Ag8In5Ni [Amm2] (pressure: 20 GPa) was studied in LDA, where its density of states within about 0.4 eV of the Fermi level equals 0.300 states/eV per atom.
Within PBEsol, Ru7GeSi6 [P4/mmm] is found to have a density of states within about 0.4 eV of the Fermi level of 0.173 states/eV per atom.
Mo3Se6TaTe2 [P3m1] was studied in LAK, where its density of states within about 0.4 eV of the Fermi level equals 0.184 states/eV per atom, its spin polarisation near the Fermi level equals -6.99 % and its largest spin moment on one atom equals 0.443 μB.
Within r²SCAN, NbMoSiC3 [P3m1] (P3m1 order with 43% unlike pairs) (remark: doubtful: a label or description may not fit the structure that was computed) is found to have a density of states within about 0.4 eV of the Fermi level of 0.523 states/eV per atom and an energy relative to the P3m1 order with 14% unlike pairs of 16.70 meV/atom.
SSe7TaW3 [P3m1] (-1% [11-20] uniaxial strain) was studied in GFN1-xTB (tight binding), where its density of states within about 0.4 eV of the Fermi level equals 0.328 states/eV per atom, its energy relative to the unstrained cell equals 0.754 meV/atom and its uniaxial stress, positive in tension equals -1.413 GPa.
Within rSCAN, MoPt4Si6W [Pm] (biaxially strained by -1% in the (001) plane) is found to have a density of states within about 0.4 eV of the Fermi level of 0.203 states/eV per atom.
C14 Os2Y [P6_3/mmc] (biaxially strained by +2.4% in the (0001) plane) was studied in r²SCAN, where its density of states within about 0.4 eV of the Fermi level equals 0.935 states/eV per atom and its mean in-plane stress, positive in tension equals 4.798 GPa.
GeNi6Sc4Si [P-3m1] (+1.6% [11-20] uniaxial strain) was studied in r²SCAN, where its density of states within about 0.4 eV of the Fermi level equals 0.574 states/eV per atom, its energy relative to the unstrained cell equals 2.572 meV/atom and its uniaxial stress, positive in tension equals 3.639 GPa.
YWO4 [I41/a] (at 6 GPa) was studied in r²SCAN, where its density of states within about 0.4 eV of the Fermi level equals 0.526 states/eV per atom.
hexagonal Laves phase Co3GeMn2 (biaxially strained by -0.5% in the (11-20) plane) was studied in r2SCAN+rVV10, where its density of states within about 0.4 eV of the Fermi level equals 0.584 states/eV per atom, its spin polarisation near the Fermi level equals -45.81 % and its largest spin moment on one atom equals 3.886 μB.
Within PBEsol, AlNi12Si3 [P4/mmm] is found to have a density of states within about 0.4 eV of the Fermi level of 0.791 states/eV per atom.
Within WC, Cu9GeHg2 [P4/mmm] (at the lattice parameters of Cu9Zn2Ge) is found to have a density of states within about 0.4 eV of the Fermi level of 0.237 states/eV per atom.
Within HSE06+D3(BJ), NbS8Sn2Ti [P3m1] is found to have a density of states within about 0.4 eV of the Fermi level of 0.189 states/eV per atom.
Ag3AlF8 [C222] (+2% [100] uniaxial strain) was studied in r2SCAN-L, where its density of states within about 0.4 eV of the Fermi level equals 0.515 states/eV per atom.
Within PBEsol, Au2Ba3P4Zn2 [P-3m1] (biaxially strained by -2% in the (0001) plane) is found to have a density of states within about 0.4 eV of the Fermi level of 0.221 states/eV per atom and a mean in-plane stress, positive in tension of -2.402 GPa.
Within LDA, C14H8AuBi6O2 [P-1] (at 3 GPa) is found to have a density of states within about 0.4 eV of the Fermi level of 0.134 states/eV per atom.
Cu2Si2U [I4/mmm] was studied in PBEsol+SOC, where its density of states within about 0.4 eV of the Fermi level equals 1.236 states/eV per atom, its largest spin moment on one atom equals 1.690 μB and its largest orbital moment on one atom, in size equals 2.199 μB. Experimentally, it has an ordered moment of 2 μB (for U, neutron powder diffraction).
Within r2SCAN+SOC, Sn6AlGa2N3 [C2/m] is found to have a density of states within about 0.4 eV of the Fermi level of 0.311 states/eV per atom.
Co3V [P6_3/mmc] ((10-10) biaxial strain, ε∥ = -3%, ε⊥ = 0) was studied in HISS, where its density of states within about 0.4 eV of the Fermi level equals 0.267 states/eV per atom.
Within PBEsol+U, EuIn2 [Imma] is found to have a density of states within about 0.4 eV of the Fermi level of 0.460 states/eV per atom, a spin polarisation near the Fermi level of 20.60 % and a largest spin moment on one atom of 6.768 μB.
Within r2SCAN+SOC, C5Ti2WZr2 [R-3m] (R-3m ordering, 0% unlike pairs) is found to have a density of states within about 0.4 eV of the Fermi level of 0.224 states/eV per atom.
Hf4In5Pt2 [P2/m] was studied in vdW-DF2, where its density of states within about 0.4 eV of the Fermi level equals 0.520 states/eV per atom.
Zr4S2Se5Te [P3m1] (+1.5% biaxial strain in the (0001) plane, other dimensions held) was studied in LDA (remark: doubtful), where its density of states within about 0.4 eV of the Fermi level equals 0.268 states/eV per atom.
Al3GeSc2Si [P-1] (biaxially strained by +4.5% in the (001) plane) was studied in HSE06, where its density of states within about 0.4 eV of the Fermi level equals 0.270 states/eV per atom.
FeMnNiPt [Pmmm] (pressure: 3 GPa) was studied in PBEsol, where its density of states within about 0.4 eV of the Fermi level equals 0.918 states/eV per atom and its largest spin moment on one atom equals 3.047 μB.
Al8CoPt2Ru5 [I4/mmm] (biaxially strained by -1% in the (100) plane) was studied in PBEsol, where its density of states within about 0.4 eV of the Fermi level equals 0.511 states/eV per atom, its energy relative to the unstrained cell equals 3.665 meV/atom and its mean in-plane stress, positive in tension equals -4.466 GPa.
CaGaPd [P2_1/c] was studied in HSE06, where its density of states within about 0.4 eV of the Fermi level equals 0.310 states/eV per atom.
Within r2SCAN+D3(BJ), ordered NiTe0.5Se1.5 [R-3m] is found to have a density of states within about 0.4 eV of the Fermi level of 0.504 states/eV per atom.
CoGe2Ni3 [P3m1] was studied in r²SCAN, where its density of states within about 0.4 eV of the Fermi level equals 0.659 states/eV per atom.
Within r²SCAN, C2CdHf3 [P6_3/mmc] (biaxially strained by +1.6% in the (11-20) plane) is found to have a density of states within about 0.4 eV of the Fermi level of 0.331 states/eV per atom, an energy relative to the unstrained cell of 7.813 meV/atom and a mean in-plane stress, positive in tension of 4.783 GPa.
Within r²SCAN, BGa3N8Sb4 [P3m1] (at the lattice parameters of Ga3Al4BN8) is found to have a density of states within about 0.4 eV of the Fermi level of 0.161 states/eV per atom.
Within r2SCAN+rVV10, Ag6Au3In2 [C2/m] is found to have a density of states within about 0.4 eV of the Fermi level of 0.262 states/eV per atom.